Simulation summary

formula & symmetry & case & method & remark & result & measured \\
\hline
SnNiCoSi & P4mm & (110) surface, film thickness 4.5 Å & LDA & - & density of states N(E) averaged over approximately E$_{F}$ ± 0.2 eV 0.868 states/eV per atom & - \\
Ag$_{2}$Na$_{3}$Cl$_{5}$ & Immm & (010) surface, film thickness 8.3 Å & GGA-PBE & - & calculated E$_{g}$ 2.15 eV & - \\
InTeI & P21/c & - & PBE+D3(BJ) & - & calculated E$_{g}$ 0.93 eV & - \\
GaSBr & Pmmn & substitutional selenium impurity at the bromine site, 1 out of 8 & PBE+D3(BJ) & - & lattice constant a 3.554 Å; length of lattice vector b 5.053 Å; c-axis length 7.523 Å; average of the 2 shortest interatomic distances from the doping site 2.496 Å; atomic volume change ΔΩ/Ω$_{0}$ -2.078 % & - \\
ordered AlP$_{0.8}$As$_{0.2}$ & Imm2 & (100) surface, film thickness 7.8 Å & SCAN & - & CBM depth below vacuum 4.22 eV & - \\
rock salt BaO & Fm$\bar{3}$m & - & PBE+D4+U & - & calculated E$_{g}$ 2.04 eV & band gap 3.95 eV \\
Mg2Zn3S3Se2 & R3m & - & PW91 & - & conduction-band effective mass 0.18 m_e & - \\
chalcopyrite CdSnAs2 & I-42d & - & WC & - & calculated HOMO-LUMO gap 0.000 eV & - \\
β-Ag2Te & P21/c & (001) surface, 11.6 Å film & r2SCAN+D3(BJ) & doubtful: it includes the strain energy of another functional's geometry & surface formation energy 0.61 J m⁻² & - \\
YAgTe2 & P-421m & (100) surface, 6.9 Å film & r²SCAN & - & ionization potential 5.61 eV & - \\
Al$_{2}$Hg$_{3}$S$_{6}$ & R3 & - & HSE & - & calculated widest band gap in the vicinity of the Fermi level 2.105 eV; calculated HOMO-LUMO gap 2.105 eV & - \\
antifluorite PtK$_{2}$Cl$_{6}$ & - & (111) surface, film thickness 11.5 Å & GGA-PBE & - & CBM depth below vacuum 4.75 eV & - \\
MoN & P63/mmc & neutral N vacancy, 32-atom cell & GGA-PBEsol & doubtful: the average over energy may be far from the value at the Fermi level itself, and can even change the other way & density of states N(E) averaged over approximately E$_{F}$ ± 0.4 eV 0.419 states/eV per atom & - \\
Hf$_{2}$MgO$_{5}$ & Cmcm & (001) surface, film thickness 15.7 Å & GGA-PBE & - & CBM depth below vacuum 1.83 eV & - \\
wolframite TaInO$_{4}$ & P2/c & (001) surface, film thickness 7.8 Å & r2SCAN+rVV10 & - & CBM depth below vacuum 3.69 eV & - \\
AlGaScN$_{3}$ & Imm2 & neutral nitrogen monovacancy (site 2 of 3), vs. pure elements, 30 atoms/cell & GGA-PBE & - & defect formation energy 3.17 eV & - \\